Simulation summary

vdW-DF-cx gives beta-PtO2 a calculated Eg (direct) of 0.966 eV.

HSE06@PBE gives Mo4S5Se3 (Pm) a calculated Eg (direct) of 1.666 eV.

GW (G₀W₀@PBE) predicts that BNbO4 (Cmmm) has a calculated Eg (direct) of 1.827 eV.

PBE+D3(BJ) predicts that BiSbTe3 (P21/m) (+1% biaxial strain in the (001) plane, other dimensions held) has a calculated Eg (direct) of 0.159 eV.

HSE06@PBE predicts that ordered Cd0.5Zn0.5Se (P-4m2, no. 115) has a calculated Eg (direct) of 1.705 eV. In experiments on Cd0.5Zn0.5Se (alloy, F-43m), the band gap is 2.1 eV (experimental value quoted from Adachi's 2009 compilation).

GW (G₀W₀@LDA) predicts that cubic ZnS (biaxially strained by +2% in the (111) plane, cell otherwise fixed) has a calculated Eg (direct) of 2.895 eV. In experiments on unstrained ZnS (sphalerite, F-43m), the band gap is 3.6 eV (at Γ).

HSE06@PBE gives 4H-SiC a calculated Eg (direct) of 4.431 eV. In the lab, SiC (cubic, F-43m) shows a smallest direct gap of 6.0 eV (300 K).

HSE06@PBE predicts that Ag2AlInTe4 (I-4) has a calculated Eg (direct) of 1.389 eV.

GW (G₀W₀@PBEsol) predicts that 4H diamond (C) (P63/mmc) has a calculated Eg (direct) of 7.003 eV. When C (Fd-3m) is measured, the smallest direct gap is 7.3 eV (ultraviolet reflectance with Kramers-Kronig analysis).

DFT (PBE) gives TiZrSn2O6 (Amm2, no. 38) a calculated Eg (direct) of 2.092 eV.

PBE0@PBE gives ZnCd5S6 (R3, no. 146) (ε_biax = -2% in the (0001) plane) a calculated Eg (direct) of 2.927 eV.

DFT (PBEsol) gives ScH2F (P4/mmm) a calculated Eg (direct) of 2.025 eV.

DFT (PBEsol) predicts that alpha-GaLiO2 (+2.4% [11-20] uniaxial strain, lateral dimensions fixed) has a calculated Eg (direct) of 3.886 eV. In the lab, unstrained GaLiO2 (Pna21) shows a band gap of 5.2 eV.

DFT (PBE) predicts that MoSSe (P-6m2) has a calculated Eg (direct) of 0.834 eV.

PBE+D3(BJ) gives TiS2 (P63mc, no. 186) (at the lattice parameters of SnS2) a calculated Eg (direct) of 0.269 eV.

rSCAN gives a two-dimensional (2D) nanosheet of SnSb2S2Te2 (+1% equibiaxial in-plane strain) a calculated Eg (direct) of 0.507 eV.